| Crystal | Space group | Theory | Result | experiment |
|---|---|---|---|---|
| Ta2FeB2 | P4/mbm | r2SCAN | highest mode slope 3.3 cm-1/GPa; highest mode Gruneisen parameter 1.20; least Gruneisen parameter of modes from 50 cm-1 1.1; bulk modulus 271 GPa | - |
| ZnSnSb2 | I-42d | r²SCAN+rVV10 | highest mode slope 7.3 cm-1/GPa; highest mode Gruneisen parameter 1.79; least Gruneisen parameter of modes from 50 cm-1 -0.4; bulk modulus 50 GPa | bulk modulus 52.6 GPa (polycrystal, from pulse-echo speeds of sound extrapolated to zero porosity) |
| Ca2CuZn2P3 | P63/mmc | r2SCAN | highest mode slope 5.0 cm-1/GPa; highest mode Gruneisen parameter 1.17; least Gruneisen parameter of modes from 50 cm-1 0.56; bulk modulus 76 GPa | - |
| δ-niobium nitride | - | r2SCAN | highest mode slope 3.9 cm-1/GPa; highest mode Gruneisen parameter 3.27; least Gruneisen parameter of modes from 50 cm-1 3.27; bulk modulus 323 GPa | bulk modulus 348 GPa |
| TiFeAs | P-62m, hexagonal | r2SCAN | highest mode slope 3.5 cm-1/GPa; highest mode Gruneisen parameter 1.78; least Gruneisen parameter of modes from 50 cm-1 1.5; bulk modulus 154 GPa | - |
| BaGd2PdO5 | P4/mbm | r2SCAN | highest mode slope 5.8 cm-1/GPa; highest mode Gruneisen parameter 1.18; least Gruneisen parameter of modes from 50 cm-1 0.63; bulk modulus 141 GPa | - |
| BaPtGe | P2_13, cubic | r2SCAN | highest mode slope 6.2 cm-1/GPa; highest mode Gruneisen parameter 1.95; least Gruneisen parameter of modes from 50 cm-1 -0.3; bulk modulus 73 GPa | - |
| rutile zinc fluoride | P4_2/mnm, tetragonal | r2SCAN | highest mode slope 7.3 cm-1/GPa; highest mode Gruneisen parameter 1.63; least Gruneisen parameter of modes from 50 cm-1 -15.4; bulk modulus 116 GPa | bulk modulus 105.15 GPa (rutile, 296 K, adiabatic, Hill average from single-crystal elastic constants, ultrasonic pulse) |
| C15 CaNi2 | - | r2SCAN | highest mode slope 2.1 cm-1/GPa; highest mode Gruneisen parameter 0.87; least Gruneisen parameter of modes from 50 cm-1 0.4; bulk modulus 100 GPa | - |
| BaNiTeO6 | P312, trigonal | r²SCAN+U | highest mode slope 4.7 cm-1/GPa; highest mode Gruneisen parameter 0.70; least Gruneisen parameter of modes from 50 cm-1 -0.1; bulk modulus 103 GPa | - |
| Y3CuO | Cmcm | r2SCAN | highest mode slope 7.4 cm-1/GPa; highest mode Gruneisen parameter 1.99; least Gruneisen parameter of modes from 50 cm-1 1.0; bulk modulus 82 GPa | - |
| YbCu2 | Imma, orthorhombic | r2SCAN | highest mode slope 4.2 cm-1/GPa; highest mode Gruneisen parameter 1.67; least Gruneisen parameter of modes from 50 cm-1 0.6; bulk modulus 77 GPa | - |
| Y2RhSi2 | C2/m, monoclinic | r2SCAN | highest mode slope 4.2 cm-1/GPa; highest mode Gruneisen parameter 1.32; least Gruneisen parameter of modes from 50 cm-1 1.0; bulk modulus 109 GPa | - |
| B2 barium selenide | - | r²SCAN+rVV10 | highest mode slope 6.4 cm-1/GPa; highest mode Gruneisen parameter 3.30; least Gruneisen parameter of modes from 50 cm-1 3.3; bulk modulus 45 GPa | BaSe (rock-salt, Fm-3m): bulk modulus 36 GPa |
| Ti3Se4 | C2/m, monoclinic | r2SCAN | highest mode slope 3.5 cm-1/GPa; highest mode Gruneisen parameter 0.79; least Gruneisen parameter of modes from 50 cm-1 -0.1; bulk modulus 68 GPa | - |
| Mn5Co | Cmmm, orthorhombic | r2SCAN | highest mode slope 4.4 cm-1/GPa; highest mode Gruneisen parameter 1.66; least Gruneisen parameter of modes from 50 cm-1 0.8; bulk modulus 94 GPa | - |
| In6WO12 | R-3, rhombohedral | r2SCAN | highest mode slope 4.3 cm-1/GPa; highest mode Gruneisen parameter 0.92; least Gruneisen parameter of modes from 50 cm-1 0.39; bulk modulus 174 GPa | - |
| La6MoO12 | R-3 | r2SCAN | highest mode slope 5.0 cm-1/GPa; highest mode Gruneisen parameter 0.91; least Gruneisen parameter of modes from 50 cm-1 0.73; bulk modulus 131 GPa | - |
| Sr6Fe(CN2)2N3 | P2_12_12, orthorhombic | r2SCAN | highest mode slope 5.1 cm-1/GPa; highest mode Gruneisen parameter 0.15; least Gruneisen parameter of modes from 50 cm-1 0.11; bulk modulus 61 GPa | - |
| Zn2Sn3O8 | C2/m | r2SCAN | highest mode slope 5.4 cm-1/GPa; highest mode Gruneisen parameter 1.06; least Gruneisen parameter of modes from 50 cm-1 -1.7; bulk modulus 127 GPa | - |
| Cu2MgSiSeS3 | Cm | r2SCAN | highest mode slope 7.4 cm-1/GPa; highest mode Gruneisen parameter 1.15; least Gruneisen parameter of modes from 50 cm-1 -1.3; bulk modulus 77 GPa | - |
| Y2IrO6 | P2_1/c, monoclinic | r2SCAN | highest mode slope 2.1 cm-1/GPa; highest mode Gruneisen parameter 0.15; bulk modulus 49 GPa | - |
| aluminum diboride | P6/mmm, hexagonal | r2SCAN | highest mode slope 5.5 cm-1/GPa; highest mode Gruneisen parameter 1.05; least Gruneisen parameter of modes from 50 cm-1 1.05; bulk modulus 188 GPa | bulk modulus 170 GPa |
| Mn2Ga5 | P4/mbm, tetragonal | r2SCAN | highest mode slope 6.0 cm-1/GPa; highest mode Gruneisen parameter 1.89; least Gruneisen parameter of modes from 50 cm-1 0.5; bulk modulus 82 GPa | - |
| ScPd2Ga | Fm-3m | r2SCAN | highest mode slope 3.2 cm-1/GPa; highest mode Gruneisen parameter 1.92; least Gruneisen parameter of modes from 50 cm-1 1.92; bulk modulus 142 GPa | - |
| TiSn3O8 | Immm, orthorhombic | r2SCAN | highest mode slope 6.0 cm-1/GPa; highest mode Gruneisen parameter 1.63; least Gruneisen parameter of modes from 50 cm-1 -5.7; bulk modulus 210 GPa | - |
| Mg2CdZnSe4 | I-42m, tetragonal | r²SCAN+rVV10 | highest mode slope 6.8 cm-1/GPa; highest mode Gruneisen parameter 1.27; least Gruneisen parameter of modes from 50 cm-1 -2.0; bulk modulus 55 GPa | - |
| In2TeS2 | I41md | r²SCAN+rVV10 | highest mode slope 9.3 cm-1/GPa; highest mode Gruneisen parameter 0.53; least Gruneisen parameter of modes from 50 cm-1 0.0; bulk modulus 20 GPa | - |
| L12 Cu3Al | - | r2SCAN | highest mode slope 4.0 cm-1/GPa; highest mode Gruneisen parameter 1.97; least Gruneisen parameter of modes from 50 cm-1 1.97; bulk modulus 151 GPa | - |
| Ce3Ga | Pm-3m, cubic | r2SCAN | highest mode slope 5.4 cm-1/GPa; highest mode Gruneisen parameter 1.90; least Gruneisen parameter of modes from 50 cm-1 -0.2; bulk modulus 42 GPa | - |
| Rb2SiAs2 | Ibam, orthorhombic | r²SCAN+rVV10 | highest mode slope 9.1 cm-1/GPa; highest mode Gruneisen parameter 0.50; least Gruneisen parameter of modes from 50 cm-1 0.2; bulk modulus 23 GPa | - |
| Ti4C3N | Pm-3m | r2SCAN | highest mode slope 2.7 cm-1/GPa; highest mode Gruneisen parameter 1.20; least Gruneisen parameter of modes from 50 cm-1 1.2; bulk modulus 273 GPa | - |